First-principles data

r²SCAN+D4 predicts that an α-quartz SiO2(0001) slab (7.3 Å film) has a calculated energy band gap of 4.32 eV. In the lab, bulk SiO2 (quartz, P3121) shows a band gap of 9.0 eV (approximate). GGA-PBEsol predicts that an ordered W0.5Mo0.5O2(010) slab in Cmmm (3.5 Å film) has a calculated energy band gap of 0.00 eV. HSE06@PBE gives hexagonal diamond (C) a calculated energy band gap of 4.40 eV. Measurements on C (diamond, Fd-3m) find a band gap of 5.45 eV (298 K). GGA-PBE gives Ca3SiO in Pm-3m a calculated energy band gap of 0.00 eV. As measured, Ca3SiO (Pnma) has a band gap of 0.87 eV (powder, diffuse reflectance).